Computed values

HfS2Se2V (No. 164)
functional: LDA
magnetic moment: 0.18 μ_B/atom

Ti2Cl3I3 (Amm2), +1% uniaxial strain along [100], other dimensions held
functional: optB88-vdW
magnetic moment: 0.00 μ_B/atom

B10MnZr2 (No. 55)
functional: PBE
magnetic moment: 0.00 μ_B/atom

GaLa2O6Ti (No. 123), under 20 GPa
functional: PBEsol+U
magnetic moment: 0.06 μ_B/atom

FeNaNb2O6 (No. 123), under 10 GPa
functional: PBE
magnetic moment: 0.32 μ_B/atom

CdEu2Zn (No. 123), under 2 GPa
functional: RPBE
magnetic moment: 3.56 μ_B/atom

CrNi3 (No. 166), -3.6% (0001) biaxial strain, out-of-plane dimension fixed
functional: PBE
magnetic moment: 0.29 μ_B/atom

CeRuPO (P4/nmm), at 15 GPa
functional: PBEsol
remark: doubtful
magnetic moment: 0.00 μ_B/atom
experiment: CeRuPO (tetragonal ZrCuSiAs type, P4/nmm) at ambient pressure: saturation moment per atom 0.3 μB (single crystal, in a saturating field, in the basal plane, magnetization)